Simulation summary

WInSr₂O₆ (P2₁/c, no. 14) by r2SCAN+U → mean atomic volume 13.3 A^3/atom
Ta₉Pb₁₂O₂₀F₂₉ (I4/m, no. 87) by DFT (r2SCAN) → mean atomic volume 14.6 A^3/atom; vs experimental value: volume = 14.68 Å³/atom (diffraction)
Zn₂Pd₃La (P6/mmm, no. 191) by DFT (r2SCAN) → mean atomic volume 18.0 A^3/atom
FeCrV₆ (Cmmm, no. 65) by DFT (r2SCAN) → mean atomic volume 12.7 A^3/atom
Ag2PbGeS4 (Ama2) by DFT (r2SCAN) → mean atomic volume 22.8 A^3/atom
Hf₅P₂Te₄ (R3̄m, no. 166) by r2SCAN+rVV10 → mean atomic volume 22.9 A^3/atom
ordered Hf₀.₅Ti₀.₅RhBi (Pm, no. 6) by DFT (r2SCAN) → mean atomic volume 20.9 A^3/atom
Ru₃La₄C₅ (C2/m, no. 12) by DFT (r2SCAN) → mean atomic volume 18.2 A^3/atom
Cr₄MgCu₃O₁₂ (Im3̄, no. 204) by r2SCAN+U → mean atomic volume 9.3 A^3/atom
InCuIrMg (F4̄3m, no. 216) by DFT (r2SCAN) → mean atomic volume 15.8 A^3/atom
PaNaK₂Se₄ (P2/m, no. 10) by r2SCAN+rVV10 → mean atomic volume 29.2 A^3/atom
Cu₂La₃Te₇ (Ama2, no. 40) by r2SCAN+rVV10 → mean atomic volume 30.9 A^3/atom
GaNa₂As₂ (C2/m, no. 12) by DFT (r2SCAN) → mean atomic volume 23.2 A^3/atom
Fe₃CrZr₂ (P6₃/mmc, no. 194) by DFT (r2SCAN) → mean atomic volume 15.0 A^3/atom
Cs3Ca2PuO6 (C2/m) by r2SCAN+U → mean atomic volume 18.6 A^3/atom
BaCaPd4In2 (P-6m2) by DFT (r2SCAN) → mean atomic volume 23.3 A^3/atom
Mo5NiIr4 (P4/mmm) by DFT (r2SCAN) → mean atomic volume 14.4 A^3/atom
PtNiCa₄ (C2/c, no. 15) by DFT (r2SCAN) → mean atomic volume 27.0 A^3/atom
ordered SrTe₀.₂₅Se₀.₇₅ (P2/c, no. 13) by r2SCAN+rVV10 → mean atomic volume 32.0 A^3/atom
Ag4AuZn10 (C2/m) by DFT (r2SCAN) → mean atomic volume 16.2 A^3/atom
Sn₂NpCsBr₈ (P1̄, no. 2) by r2SCAN+rVV10 → mean atomic volume 37.0 A^3/atom
CeAg₂RbCl₈ (P1̄, no. 2) by r2SCAN+rVV10 → mean atomic volume 27.9 A^3/atom
Pu₃Br₃Cl₅ (P6̄2m, no. 189) by r2SCAN+rVV10 → mean atomic volume 34.3 A^3/atom
Au₂AgMg₄ (R3̄m, no. 166) by DFT (r2SCAN) → mean atomic volume 19.2 A^3/atom
Ni₃Nd₄O₁₀ (P2₁/c, no. 14) by r2SCAN+U → mean atomic volume 11.9 A^3/atom; vs experimental value: volume = 11.81 Å³/atom (diffraction)
Sn₄PtPd₃La₂ (P4̄m2, no. 115) by DFT (r2SCAN) → mean atomic volume 22.8 A^3/atom
NbMg₂LaN₄ (Pmn2₁, no. 31) by DFT (r2SCAN) → mean atomic volume 15.0 A^3/atom
ZnPt₂ScCa (I4̄m2, no. 119) by DFT (r2SCAN) → mean atomic volume 20.1 A^3/atom
ordered Hf₀.₇₅Ti₀.₂₅As (P3m1, no. 156) by DFT (r2SCAN) → mean atomic volume 19.2 A^3/atom
ZnLiNaF₄ (Cmcm, no. 63) by DFT (r2SCAN) → mean atomic volume 12.4 A^3/atom
Ga₄InAu (C2/m, no. 12) by DFT (r2SCAN) → mean atomic volume 19.4 A^3/atom
PtRh₃Mn (P2₁/m, no. 11) by DFT (r2SCAN) → mean atomic volume 14.1 A^3/atom